Computed values

r²SCAN+U+rVV10 run on F4Fe in P21/c, T = 300 K finished: median speed of the phonons responsible for heat conduction along the hardest heat-flow direction = 1.7 km s⁻¹, τ_median of heat carriers along the axis of smallest κ = 6.7 ps
r²SCAN run on MgTa2O6 in P321 finished: position of the strongest infrared absorption band = 283 cm⁻¹, band strength A of the most intense IR absorption = 1589 km/mol, sum of infrared (IR) band intensities = 13222 km/mol, highest polar LO phonon frequency = 854 cm⁻¹
HSE06 + spin-orbit coupling run on Bi4CaMg5 in P-3m1, mobile electrons finished: thermopower at 300 K for a doping level of 1e+18 cm⁻³ = -66 μV K⁻¹, thermopower at 300 K for a doping level of 1e+19 cm⁻³ = -100 μV K⁻¹, thermopower at 300 K for a doping level of 1e+20 cm⁻³ = -116 μV K⁻¹, thermopower at 300 K for a doping level of 1e+21 cm⁻³ = -16 μV K⁻¹
r²SCAN run on Ba2O5Re in Pnma finished: mean phonon frequency = 291 cm⁻¹, Debye temperature from the mean lattice vibrational frequency = 559 K, largest frequency gap in the phonon band structure = 84 cm⁻¹, zero-point energy = 54.2 meV atom⁻¹, cV(298 K) = 0.302 J g⁻¹ K⁻¹
r²SCAN+rVV10 run on FSe2 in P1, T = 300 K finished: median speed of the phonons responsible for heat conduction along the hardest heat-flow direction = 1.1 km s⁻¹, τ_median of heat carriers along the axis of smallest κ = 3.2 ps
r²SCAN run on N2Si in Pa-3 finished: first-neighbor distance r(N–N) = 1.47 Å, Si–N nearest-neighbor distance = 1.89 Å
r²SCAN run on BaGeO6Te in P312, T = 600 K finished: cubic-to-harmonic force ratio in percent at classical thermal displacements = 18, percentage contribution of four-phonon processes to the scattering of heat-carrying phonons = 11, percentage of lattice thermal conductivity from wave-like tunnelling = 8
HSE06 + spin-orbit coupling run on BeAs2 in C2/c finished: ratio of electrical conductivity to relaxation time at 600 K without doping = 0.00080 ×10¹⁸ per Ω m s, ratio of electrical conductivity to relaxation time at 900 K without doping = 0.032 ×10¹⁸ per Ω m s
r²SCAN and r²SCAN+rVV10 run on PtSe2 in R-3m finished: highest polar LO phonon frequency = 231 cm⁻¹
r²SCAN + spin-orbit coupling run on chalcopyrite CdGeAs2 in I-42d (remark: The undoped crystal's own electrons and holes change the coefficient by 10 μV/K or more up to 10¹⁹ per cm³ at 600 K and up to 10¹⁹ at 900 K, and the second set's often at heavier doping and lower temperature too. Those values, of which some even have their sign reversed, hang on the gap, and on giving electrons and holes the same relaxation time. r2SCAN usually makes a gap too narrow. HSE06 gives these bands a gap of 0.52 eV) finished: intrinsic carrier conc. (T = 300 K) = 3.7e+16 cm⁻³, intrinsic carrier conc. (T = 600 K) = 5.5e+17 cm⁻³, intrinsic carrier conc. (T = 900 K) = 2.1e+18 cm⁻³
r²SCAN+rVV10 run on 3R-Se2Ta finished: mean phonon frequency = 163 cm⁻¹, Debye temperature from the mean lattice vibrational frequency = 312 K, largest frequency gap in the phonon band structure = 13 cm⁻¹, zero-point energy = 30.2 meV atom⁻¹, cV(298 K) = 0.208 J g⁻¹ K⁻¹; vs observed: Se2Ta (1T, commensurate CDW (star-of-David), triclinic AC stacking, P-1): Debye temperature = 206 K (single crystal, calorimetric, specific heat)
r²SCAN + spin-orbit coupling run on HgS2Zn in I-42d, holes (remark: The undoped crystal's own electrons and holes change the coefficient by 10 μV/K or more up to 10¹⁸ per cm³ at 900 K, and the second set's often at heavier doping and lower temperature too. Those values hang on the gap, and on giving electrons and holes the same relaxation time. r2SCAN usually makes a gap too narrow. HSE06 gives these bands a gap of 1.62 eV) finished: thermopower at 300 K for a doping level of 1e+18 cm⁻³ = 544 μV K⁻¹, thermopower at 300 K for a doping level of 1e+19 cm⁻³ = 351 μV K⁻¹, thermopower at 300 K for a doping level of 1e+20 cm⁻³ = 185 μV K⁻¹, thermopower at 300 K for a doping level of 1e+21 cm⁻³ = 62 μV K⁻¹